Simulation summary

hexagonal zirconium monophosphide | r2SCAN | volume 18.7 Å³/atom; vs expt.: ZrP (Fm-3m): volume = 18.30 Å³/atom (diffraction)
NaH2BS3O12 (space group C2) | r²SCAN+rVV10 | volume 14.3 Å³/atom
monoclinic potassium magnesium aluminum phosphide KMgAlP2 (space group C2/m, #12) | LAK | volume 23.9 Å³/atom
orthorhombic AuBrF (space group Ibam, #72) | rev-vdW-DF2 | volume 22.3 Å³/atom